P4 Se3 in R3m was studied in rev-vdW-DF2, where its V/N equals 26 Å³ per atom.
As1 Ho3 S1 Se1 in P6_3mc was studied in r2SCAN+rVV10, where its V/N equals 22 Å³ per atom.
Co1 Nb1 Sn1 in F-43m was studied in r2SCAN, where its V/N equals 17 Å³ per atom. Experimentally, it has a volume of 17.57 Å³/atom (diffraction).
Within r2SCAN, Ba5 F1 Ge4 H5 Pd2 Rh2 in I-4m2 is found to have a V/N of 21 Å³ per atom.